crystal  symmetry  case  theory  remark  result  lab value
Ni4AuCuSn2  R-3m  -  DFT-LDA  -  density of states within about 0.2 eV of the Fermi level 0.476 states/eV per atom  -
cubic SrNbO3  -  -1.5% uniaxial strain along [110], other dimensions held  r2SCAN meta-GGA  doubtful  density of states within about 0.2 eV of the Fermi level 0.238 states/eV per atom  -
TaNiAl2  I4/mmm  -  DFT (PBEsol)  -  volume 14.5 Å³ per atom  -
PbSrZr2O6  P4/mmm  -  r2SCAN meta-GGA  -  energy of formation -3.15 eV per atom  -
Li6In5Al  P3m1  -  DFT (PBE)  -  volume 19.6 Å³ per atom  -
fluorite-type CoSi2  Fm-3m  -  DFT-LDA  doubtful: it includes the strain energy of another functional's geometry  energy of formation -0.60 eV per atom  formation enthalpy -102.9 kJ/mol, or -0.3555 eV/atom
B20 CoSi  P213  -  DFT-LDA  -  bulk modulus 253 GPa  bulk modulus 207 GPa
TiSn2S3Se3  P3m1  -  PET-OMat-S+D3(BJ) (machine-learned potential)  -  elastic constant C44 10.67 GPa  -
Na2Li2OS  R-3m  -  MACE-MPA-0 (machine-learned potential)  -  energy of formation -1.15 eV per atom  -
MnFePtNi9  P4mm  -2% biaxial strain in the (110) plane  SevenNet-0 (machine-learned potential)  -  volume 11.2 Å³ per atom  -
Li2BiSbO6  R3  -0.8% biaxial strain in the (0001) plane  DFT (PBEsol)  -  calculated band gap 1.82 eV  -
BiIn2SbTe6  R3m  -2% biaxial strain in the (001) plane  PBE+D3(BJ)  -  strain normal to the (001) plane 2.557 %  -
Ca2RuTaO6  P4/mmm  -  DFT (PBE)  -  volume 12.6 Å³ per atom  -
W3CrO12  P4  -  WC  -  calculated band gap 0.00 eV  -
HfWTe8  P422  -  HSE06 hybrid DFT  -  calculated band gap 0.00 eV  -
NiCu2Al  P2/m  -  optB88-vdW  -  energy of formation -0.25 eV per atom  -
W2SSe3  P3m1  -  GW (G0W0 from PBE)  -  calculated smallest direct gap 1.744 eV  -
WZ InAs  -  at 3 GPa  r2SCAN meta-GGA  -  volume 27.2 Å³ per atom  InAs (F-43m) at ambient pressure: volume 27.79 Å³/atom (diffraction)
MgCdCu2O4  Pm  -  r2SCAN+rVV10  -  calculated band gap 0.00 eV  -
NiAuMg2  P4/mmm  -  r2SCAN meta-GGA  -  density of states within about 0.2 eV of the Fermi level 0.445 states/eV per atom; mean Fermi velocity 6.930 10⁵ m/s  -
RbFeMo2O8  P-3m1  -  DFT-LDA  -  calculated band gap 0.00 eV  -
Ge3Si  R3m  +2.4% biaxial strain in the (11-20) plane, other dimensions held  SevenNet-0 (machine-learned potential)  -  lowest optical phonon at the zone centre (negative if imaginary) 72.07 cm⁻¹  -
LaAlO3  I4/mcm  -  DFT (PBEsol)  -  static permittivity 26.8  LaAlO3 (phase not stated): static permittivity 24.2 (300 K, at 10 GHz)
Pd3Mg3Al2  Pmm2  -  PET-OMat-S (machine-learned potential)  -  energy of formation -0.48 eV per atom  -
WPBr  P-6m2  on the lattice of WPI  vdW-DF-cx  -  density of states within about 0.2 eV of the Fermi level 0.985 states/eV per atom  -
KLaTi2O6  P4/mmm  +3% biaxial strain in the (100) plane  DFT-LDA  -  lattice constant c 7.980 Å; density 5.127 g/cm³; mean distance to the nearest neighbour 2.097 Å; shortest distance from K to its first shell of neighbours 2.741 Å; longest distance from K to its first shell of neighbours 2.937 Å; strain normal to the (100) plane -1.797 %  -
TiWN2  R-3m  -  DFT (PBE)  -  density of states within about 0.2 eV of the Fermi level 0.544 states/eV per atom; mean Fermi velocity 5.825 10⁵ m/s  -
Sr2GeTiO6  P-3m1  -  DFT (PBEsol)  -  lowest optical phonon at the zone centre (negative if imaginary) -90.36 cm⁻¹  -
TaV3C4  P-6m2  -  DFT (PBE)  -  energy of formation -0.36 eV per atom  -
Y3Ni13B2  P6/mmm  at 1.5 GPa  DFT (PBEsol)  -  lattice constant a 4.860 Å; lattice constant c 10.76 Å; density 7.934 g/cm³; mean distance to the nearest neighbour 2.297 Å; shortest distance from Y to its first shell of neighbours 2.806 Å; longest distance from Y to its first shell of neighbours 3.197 Å  Y3Ni13B2 (P6/mmm) at ambient pressure: a = 4.952, c = 10.906 Å (1.8 K, neutron powder diffraction)
GaAlAsSb  R3m  +2% biaxial strain in the (0001) plane  DFT (PBE)  -  volume 27.9 Å³ per atom  -
Na2Zn2SiSe  P4mm  -  DFT (PBEsol)  -  lattice constant a 4.160 Å; lattice constant c 7.066 Å; density 3.853 g/cm³; mean distance to the nearest neighbour 2.671 Å; shortest distance from Se to its first shell of neighbours 2.774 Å; longest distance from Se to its first shell of neighbours 3.044 Å  -